Simulation summary

A 2D sheet of iron(II) telluride was studied in DFT (PBE), where its largest local spin magnetic moment μ_spin equals 1.875 Bohr magnetons. As measured, Ni2GeO4 (Fd-3m) has an ordered moment of 2.2 μB (cubic, for Ni, 4.2 K). Within PBEsol0, Ni2GeO4 in Fd-3m is found to have a largest local spin magnetic moment μ_spin of 1.700 Bohr magnetons. Within LDA+U, MnGeS2 in No. 12 (biaxially strained by -1% in the (001) plane) is found to have a largest local spin magnetic moment μ_spin of 4.372 Bohr magnetons. Experimentally, unstrained GeCrTe3 (layered van der Waals crystal, ferromagnetic, R-3) has an ordered moment of 3 μB (single crystal, for Cr, 10 K, magnetization). Within DFT-LDA, GeCrTe3 in R-3 (-2% biaxial strain in the (0001) plane) is found to have a largest local spin magnetic moment μ_spin of 3.407 Bohr magnetons. Mn3S2Te in No. 156 was studied in HSE06 hybrid DFT (remark: not the ground state), where its largest local spin magnetic moment μ_spin equals 4.415 Bohr magnetons. Within DFT (PBEsol), ordered Na0.5Li0.5FeF3 in No. 38 is found to have a largest local spin magnetic moment μ_spin of 3.417 Bohr magnetons. Within DFT (PBE), copper cobalt tin selenide in No. 5 (biaxially strained by +1% in the (001) plane) is found to have a largest local spin magnetic moment μ_spin of 2.057 Bohr magnetons, an E_strain of 1.390 meV atom⁻¹ and an average of the two in-plane principal stresses (tension taken as positive) of 1.008 GPa. BaAs2V2O8 in No. 148 was studied in PBE+U, where its largest local spin magnetic moment μ_spin equals 2.620 Bohr magnetons.